{"formula": "Heusler InAu2Pr", "measured": "volume 21.95 Å³/atom (diffraction)", "xc": "r²SCAN", "volume [Å³ per atom]": 22.6}
{"formula": "monoclinic C4H8F4O2Te", "sg": "C2/c", "xc": "r2SCAN+rVV10", "mean Bader charge (C) [e]": 0.46, "mean Bader charge (H) [e]": 0.06, "mean Bader charge (O) [e]": -1.11, "mean Bader charge (Te) [e]": 2.75, "mean Bader charge (F) [e]": -0.72}
{"formula": "CaIn", "sg": "Pm-3m", "xc": "r²SCAN", "elastic constant (C11) [GPa]": 47.4, "elastic constant (C12) [GPa]": 33.3, "elastic constant (C44) [GPa]": 40.2}
{"formula": "tetragonal ZnIr2Sc", "sg": "P4/mmm", "xc": "r²SCAN", "permittivity at 633 nm (ε1)": -8.9, "permittivity at 633 nm (ε2)": 22}
{"formula": "orthorhombic ZnLuRbO3", "sg": "Cmcm", "xc": "r2SCAN shifted to the HSE06 gap", "refractive index at long wavelengths": 1.80, "electronic permittivity": 3.23, "refractive index at 589 nm": 1.83, "birefringence at long wavelengths": 0.081, "birefringence at 589 nm": 0.086, "Abbe number": 39}
{"formula": "rhombohedral Al4IrYGe2", "sg": "R-3m", "xc": "r²SCAN", "states at Fermi level with spin-orbit coupling [per eV per atom]": 0.25}
{"formula": "tetragonal Cu5Sc4Sr", "sg": "P4/mmm", "xc": "r²SCAN", "reflectance (450 nm) [%]": 32, "reflectance (550 nm) [%]": 40, "reflectance (633 nm) [%]": 47, "reflectance (650 nm) [%]": 48}
{"formula": "triclinic MgBi4O8", "sg": "P-1", "xc": "r²SCAN", "energy above hull [meV/atom]": 89, "cohesive energy [eV/atom]": 3.96, "density [g/cm³]": 8.29, "formation energy with spin-orbit coupling [eV/atom]": -1.235}